Computed values

According to DFT-r2SCAN, VW<sub>4</sub>Mo (P-3m1) has a volume of 15.4 Å^3/atom.
According to r2SCAN+U, NaPbCrF<sub>6</sub> (P-31c) has a volume of 14.9 Å^3/atom.
At the DFT-r2SCAN level, Mg<sub>2</sub>Rh<sub>4</sub>GaSn (P4/mmm) shows a volume of 14.7 Å^3/atom.
According to r2SCAN+rVV10, Sr<sub>2</sub>SeS (P4/nmm) has a volume of 28.8 Å^3/atom.
According to DFT-r2SCAN, SrGa<sub>2</sub>Sn (Pnma) has a volume of 25.4 Å^3/atom.
At the DFT-r2SCAN level, Na2GeTeS4 (I-4) shows a volume of 23.4 Å^3/atom.
According to r2SCAN+rVV10, NbHPo<sub>2</sub> (R3m) has a volume of 22.0 Å^3/atom.
At the DFT-r2SCAN level, AgZn2Al3 (Cmc21) shows a volume of 16.9 Å^3/atom.
At the r2SCAN+rVV10 level, As1 Ba3 Br2 (Immm) shows a volume of 36.4 Å^3/atom.
At the DFT-r2SCAN level, Ba<sub>4</sub>SrAl<sub>6</sub> (P-6m2) shows a volume of 31.9 Å^3/atom.
According to DFT-r2SCAN, La<sub>3</sub>Mg<sub>2</sub> (I4/mmm) has a volume of 33.0 Å^3/atom.
At the r2SCAN+rVV10 level, C<sub>25</sub>H<sub>34</sub>O<sub>3</sub> (P1) shows a volume of 8.2 Å^3/atom.
At the DFT-r2SCAN level, RbNdTa<sub>2</sub>O<sub>7</sub> (P4/mmm) shows a volume of 15.2 Å^3/atom.
At the DFT-r2SCAN level, Li<sub>2</sub>PbMg<sub>3</sub>O<sub>6</sub> (C2/m) shows a volume of 9.9 Å^3/atom.
According to r2SCAN+rVV10, ZrSnBi (P4/nmm) has a volume of 24.8 Å^3/atom.
According to r2SCAN+rVV10, MgPu<sub>2</sub>Br<sub>6</sub> (C2/m) has a volume of 30.5 Å^3/atom.
According to r2SCAN+rVV10, SnGe<sub>2</sub>As<sub>4</sub> (P-42m) has a volume of 24.6 Å^3/atom.
At the DFT-r2SCAN level, LaRh<sub>2</sub>Al<sub>3</sub> (P6/mmm) shows a volume of 18.1 Å^3/atom.
According to DFT-r2SCAN, Sc<sub>2</sub>Pt<sub>5</sub>Si<sub>3</sub> (Cmc2<sub>1</sub>) has a volume of 15.8 Å^3/atom.
At the r2SCAN+U level, CsKPuCl<sub>6</sub> (Cc) shows a volume of 32.3 Å^3/atom.
At the r2SCAN+rVV10 level, ruthenium tribromide (Pmmn) shows a volume of 26.5 Å^3/atom. In experiments on it, the volume is 26.69 Å³/atom (298 K, diffraction).
At the r2SCAN+rVV10 level, K<sub>6</sub>TcAs<sub>4</sub> (P6<sub>3</sub>mc) shows a volume of 32.8 Å^3/atom.
According to DFT-r2SCAN, KCoAu<sub>3</sub>(CN)<sub>6</sub> (P312) has a volume of 18.3 Å^3/atom. Measurements on it find a volume of 18.54 Å³/atom (diffraction).
At the DFT-r2SCAN level, RuV<sub>3</sub>S<sub>6</sub> (P6<sub>3</sub>22) shows a volume of 15.8 Å^3/atom.
According to DFT-r2SCAN, Cs<sub>3</sub>Na<sub>2</sub>YF<sub>9</sub> (P-3m1) has a volume of 18.4 Å^3/atom.
At the r2SCAN+rVV10 level, C<sub>17</sub>H<sub>10</sub>FN<sub>3</sub>O<sub>2</sub> (P-1) shows a volume of 9.5 Å^3/atom. In the lab, it shows a volume of 10.26 Å³/atom (293 K, diffraction).
At the DFT-r2SCAN level, Y5ScAu6 (Immm) shows a volume of 22.4 Å^3/atom.
At the r2SCAN+rVV10 level, SrHgAl<sub>2</sub>Br<sub>8</sub> (R-3) shows a volume of 33.0 Å^3/atom.
At the r2SCAN+rVV10 level, C<sub>18</sub>H<sub>14</sub>Te (C2/c) shows a volume of 10.3 Å^3/atom.
At the r2SCAN+rVV10 level, Sb<sub>2</sub>TeS<sub>2</sub> (C2/m) shows a volume of 30.2 Å^3/atom.
According to DFT-r2SCAN, BaEu(CN2)Br2 (Cm) has a volume of 24.6 Å^3/atom.
According to r2SCAN+U, MgFeInO<sub>4</sub> (Imma) has a volume of 11.6 Å^3/atom.